Within DFT (PBE), FeMnCs2S4 (space group Imm2, orthorhombic) (-2% biaxial strain in the (001) plane) (remark: not the ground state) is found to have a computed VBM–CBM gap of 0.00 eV. Nb2HfN3 (space group P4/mmm, tetragonal) (at 1.5 GPa) was studied in DFT (PBEsol), where its computed VBM–CBM gap equals 0.00 eV. Within hybrid DFT (HSE06), matlockite-type SrFBr (-3% uniaxial strain along [110]) is found to have a computed VBM–CBM gap of 6.31 eV. Within rev-vdW-DF2, hexagonal gallium monotelluride (remark: doubtful: the gap is so narrow that the bands may be crossed or inverted) is found to have a computed VBM–CBM gap of 0.03 eV. When GaTe (P63/mmc) is measured, the smallest direct gap is 1.45 eV (film, optical transmission). wurtzite indium monophosphide was studied in r²SCAN0, where its computed VBM–CBM gap equals 2.23 eV. In the lab, InP (P63mc) shows a band gap of 1.42 eV (nanostructure, 300 K, photoluminescence). HfWO5 (space group Pm) (+2.25% uniaxial strain along [100]) was studied in DFT (PBE), where its computed VBM–CBM gap equals 0.90 eV. Within HSE06@PBE, ordered HfGe0.5Si0.5O4 (space group C2, monoclinic) is found to have a computed VBM–CBM gap of 6.25 eV. InZn3 (space group Pm-3m, cubic) was studied in DFT-LDA, where its computed VBM–CBM gap equals 0.00 eV. Within PBE0@PBE, Na4AgCl5 (space group Immm, orthorhombic) is found to have a computed VBM–CBM gap of 5.03 eV. Within DFT (PBE), AlFeBi2O6 (space group R-3, rhombohedral) (-1% biaxial strain in the (0001) plane) (remark: doubtful) is found to have a computed VBM–CBM gap of 0.73 eV. Within GW (G0W0 from PBE), rutile hafnium(IV) oxide (+0.8% biaxial strain in the (001) plane) is found to have a computed VBM–CBM gap of 5.70 eV. Experiment gives unstrained HfO2 (phase not stated) a band gap of 5.55 eV. boron antimonide (space group F-43m, cubic) was studied in hybrid DFT (HSE06), where its computed VBM–CBM gap equals 1.28 eV. Within hybrid DFT (HSE06), TiZrO4 (space group R-3m) is found to have a computed VBM–CBM gap of 3.05 eV. Experimentally, TiZrO4 (alloy, Pbcn) has a band gap of 3.65 eV (diffuse reflectance at room temperature). Ru3LuB2 (space group P6/mmm, hexagonal) (+1.5% biaxial strain in the (0001) plane) was studied in DFT (r2SCAN), where its computed VBM–CBM gap equals 0.00 eV. Experiment gives unstrained Ru3LuB2 (P6/mmm) a band gap of 0 eV (a metal, no gap). rock-salt AgCl (space group Fm-3m) (+1.5% uniaxial strain along [001]) was studied in PBE0@PBE, where its computed VBM–CBM gap equals 3.06 eV. In the lab, unstrained AgCl (rock-salt, Fm-3m) shows a band gap of 3.3 eV (indirect). AlGaBN3 (space group P3m1, trigonal) was studied in r²SCAN0, where its computed VBM–CBM gap equals 5.19 eV.